r2SCAN gives SrPd5Si3 (space group Cmcm, orthorhombic) a width of the hyperbolic frequency range of 0.00 eV and a mean imaginary dielectric constant ε₂ due to interband transitions at wavelengths of 800 to 2500 nm of 37.
HSE06 predicts that CdZn4Se5 (space group R3m) has a calculated E_g (direct) of 1.91 eV, a calculated E_g^SOC of 1.76 eV and a calculated direct gap E_g,dir with spin-orbit coupling included of 1.76 eV. When Cd0.2Zn0.8Se (alloy, zincblende, F-43m) is measured, the band gap is 2.37 eV (film, 300 K, spectroscopic ellipsometry).
r2SCAN predicts that CsTlV2O6 (space group C2/c) has an effective mass of electrons of 5.50 m0.
HSE06 gives Cu3Sb(PO4)4 (space group Pm, monoclinic) a calculated E_g (direct) of 1.39 eV and a calculated E_g^SOC of 1.36 eV.
r2SCAN gives Y5Pd2In (space group I4/mcm) a saturation magnetisation μ_0M_s of 0.038 T and a degree of spin polarisation at the Fermi energy of 2 %.
r2SCAN shifted to the HSE06 gap gives YMgTiS4 (space group Imma, orthorhombic) a n_∞ of 2.37, a high-frequency dielectric constant ε_∞ of 5.63, a RI at 589 nm of 2.95, a double refraction at long wavelengths of 0.132, a birefringence Δn at 589 nm of 0.664 and a photon energy at which the direct absorption coefficient reaches 1 μm⁻¹ of 2.13 eV.
r2SCAN gives CaAlTaO5 (space group C2/c) an elastic stiffness constant C11 of 159 GPa, an elastic stiffness constant C12 of 80.6 GPa, an elastic stiffness constant C13 of 64.8 GPa, an elastic stiffness constant C22 of 297 GPa, an elastic stiffness constant C23 of 84.5 GPa and an elastic stiffness constant C33 of 243 GPa.
r2SCAN gives Ca2Ag3ZnGa4 (space group P-4m2, tetragonal) an average atomic basin volume of calcium from Bader analysis of 14.8 Å^3, an average atomic basin volume of silver from Bader analysis of 24.2 Å^3, an average atomic basin volume of zinc from Bader analysis of 18.2 Å^3 and an average atomic basin volume of gallium from Bader analysis of 20.3 Å^3.